* Hf3NbS8 in #10: PBE+D3(BJ) average volume per atom 20.6 Å3/atom
* RuNiAl2 in #123, -3% biaxial strain in the (001) plane: PBEsol mean density of states in a window of roughly ±0.2 eV centred on E_F 0.354 states/eV per atom, average electron speed at the Fermi level 5.426 10⁵ m/s, strain energy 25.64 meV atom⁻¹, average in-plane stress (σ_xx + σ_yy)/2 (tensile > 0) -10.98 GPa
* ZrV5CN5 in P3m1, +2% biaxial strain in the (0001) plane, other dimensions held: AM05 mean density of states in a window of roughly ±0.4 eV centred on E_F 0.502 states/eV per atom
* FeSi-type osmium monosilicide in #198: PET-OMat-S (machine-learned potential) (remark: without LO-TO splitting) highest phonon wavenumber at q = 0 (without LO–TO splitting) 468 1/cm
* alpha-lead fluoride, +3.6% biaxial strain in the (001) plane, other dimensions held: PBEsol (remark: without LO-TO splitting) highest phonon wavenumber at q = 0 (without LO–TO splitting) 337 1/cm; vs experiment: unstrained PbF2 (Fm-3m): highest zone-centre phonon = 257 cm⁻¹ (300 K, Raman scattering)
* Sb2SeTe2, 2D sheet, +1.2% biaxial strain in its plane: HSE06@PBE (remark: doubtful) ionization potential (IP) 5.13 eV
* SiGe5N8 in #82, +2% biaxial strain in the (001) plane: PBE strain perpendicular to the (001) plane -2.075 %
* cubic potassium hexabromostannate: HSE06@PBE theoretical direct gap E_g,dir 2.213 eV
* titanium orthosilicate (TiSiO4) in #65: TPSS enthalpy of formation -2.85 eV per atom
* BiSbSe2Te in #12: PBE+D3(BJ) average volume per atom 29.0 Å3/atom
* bismuth oxide (Bi2O3) in #117: r2SCAN average volume per atom 18.5 Å3/atom; vs experiment: volume = 16.86 Å³/atom (diffraction)
* ScAlNb2O8 in C222, +3.6% biaxial strain in the (010) plane, other dimensions held: r2SCAN strain energy 43.07 meV atom⁻¹, average in-plane stress (σ_xx + σ_yy)/2 (tensile > 0) 14.56 GPa
* Mg2PbZn3Te6 in P3m1: PBEsol enthalpy of formation -0.46 eV per atom
* InAl5P6 in P31m: MACE-MPA-0+D3(BJ) (machine-learned potential) (remark: without LO-TO splitting) highest phonon wavenumber at q = 0 (without LO–TO splitting) 425 1/cm
* NaBaZrBiO6 in #131: PBE average volume per atom 14.9 Å3/atom
* Cu2CoSiS4 in #121, at 10 GPa: TPSS magnetic moment 0.00 μB/atom
* zirconia (ZrO2) in #225, on the lattice of CeO2: SCAN (remark: doubtful) min. optical phonon freq. at Γ (imag. as negative) -175.3 1/cm
* In8TeSSe6 in #160, -3% biaxial strain in the (0001) plane: PBE+D3(BJ) electron band mass 0.11 m₀
* fcc copper, at 3 GPa: LDA mean density of states in a window of roughly ±0.2 eV centred on E_F 0.285 states/eV per atom, average electron speed at the Fermi level 11.15 10⁵ m/s
* carbon dioxide (CO2) in #119: LDA directional harmonic mean hole mass ⟨1/m_h*⟩⁻¹ 2.012 m₀
* YPbPS in #123: r2SCAN mean density of states in a window of roughly ±0.2 eV centred on E_F 0.040 states/eV per atom
* ScTl3C3 in #194: PBEsol (remark: doubtful: it includes the strain energy of another functional's geometry) enthalpy of formation 1.02 eV per atom
* HZO (HfZrO4) in #88: PET-OMat-S (machine-learned potential) average volume per atom 11.4 Å3/atom
* perovskite-type rubidium niobate in #38, -3% biaxial strain in the (001) plane: PBEsol low-frequency dielectric constant 23.8; vs experiment: unstrained RbNbO3 (Amm2): static permittivity = 76 (powder, 200 K, dielectric measurement)
* Ti4CN3 in #12, +0.8% uniaxial strain along [100]: GFN1-xTB (tight binding) average volume per atom 9.4 Å3/atom
* W3Ni2 in I4/mmm: PBE enthalpy of formation 0.01 eV per atom
* MgCdZn2S4 in P3m1, -1% uniaxial strain along [0001]: PBE average volume per atom 22.2 Å3/atom
* Mg5ZnO6 in #12, -0.75% biaxial strain in the (010) plane: PBE (remark: doubtful) directional harmonic mean hole mass ⟨1/m_h*⟩⁻¹ 2.622 m₀
* Si2GeSn in #115, -1% biaxial strain in the (110) plane: PBEsol min. optical phonon freq. at Γ (imag. as negative) 66.07 1/cm
* chalcopyrite zinc silicon arsenide in #122, -3% biaxial strain in the (100) plane, other dimensions held: HSE06@PBE theoretical electronic band gap 1.51 eV; vs experiment: unstrained ZnSiAs2 (I-42d): band gap = 1.7 eV
* MgZn3O4 in #156: PBEsol average volume per atom 11.9 Å3/atom
* CoPd in C2/m, -0.5% biaxial strain in the (100) plane: MEAM (force field) strain energy 1.110 meV atom⁻¹, average in-plane stress (σ_xx + σ_yy)/2 (tensile > 0) -2.789 GPa